NiAs-type PdBi, constrained to the PdTe lattice
functional: PET-OMat-S (machine-learned potential)
softest optical mode frequency at q = 0 (negative if unstable): 91.33 1/cm

ordered Ta₀.₅Nb₀.₅As₀.₅P₀.₅ (Imm2), under biaxial strain of -2.4% in the (010) plane
functional: SevenNet-0 (machine-learned potential)
energy difference ΔE with respect to the unstrained lattice: 10.35 meV atom⁻¹
average in-plane stress (tensile positive): -4.213 GPa

BaMn₂As₂ (I4/mmm)
functional: DFT (PBE)
remark: not the ground state
electronic DOS in a window of about ±0.2 eV centered on the Fermi energy: 0.718 states/eV per atom
spin polarization around the Fermi energy: -18.27 %
largest atomic spin magnetic moment: 2.067 μ_B
observed: ordered moment 3.9 μB (ThCr2Si2 type, for Mn)

NaAgSe (P4/nmm), under biaxial strain of -1.5% in the (001) plane
functional: DFT (PBE)
remark: doubtful: the pseudopotential, basis or grid may have caused an error
softest optical mode frequency at q = 0 (negative if unstable): 54.22 1/cm

LaFe₃Pb₂ (P6/mmm), external pressure of 3 GPa
functional: optB88-vdW
electronic DOS in a window of about ±0.2 eV centered on the Fermi energy: 0.917 states/eV per atom
spin polarization around the Fermi energy: -17.16 %
largest atomic spin magnetic moment: 2.292 μ_B

GdNiGe (Pnma)
functional: PBE+U
V/N: 18 Å3/atom

BiF3 (Fm-3m)
functional: DFT (PBE)
E_f: -2.2 eV per atom
observed: formation enthalpy -2.34 eV/atom (cubic)

NiAuSn8 (C222)
functional: DFT (PBE)
distance from gold to the furthest atom in its first coordination sphere: 2.950 Å

Fe₅Ir₇B₃ (Pmma)
functional: DFT (PBE)
E_f: -0.1 eV per atom

ordered W₀.₇₅Mo₀.₂₅S₀.₇₅Se₁.₂₅ (P3m1), -3% axial strain in the [11-20] direction
functional: GFN1-xTB (tight binding)
energy difference ΔE with respect to the unstrained lattice: 9.719 meV atom⁻¹
uniaxial stress (tension positive): -5.921 GPa

HfSTe, freestanding sheet, biaxially strained in plane by +2%
functional: DFT-LDA
electronic DOS in a window of about ±0.2 eV centered on the Fermi energy: 0.197 states/eV per atom
energy difference ΔE with respect to the unstrained lattice: 5.276 meV atom⁻¹
avg. in-plane σ2D (tension > 0): 1.352 N/m

AgCuSn (I4/mmm)
functional: DFT (PBEsol)
mass density: 9.194 g/cm3
average nearest-neighbor distance ⟨dNN⟩: 2.613 Å
a-axis lattice constant: 3.977 Å
unit-cell edge length c: 13.25 Å
average of the 9 shortest interatomic distances from the Cu site: 2.744 Å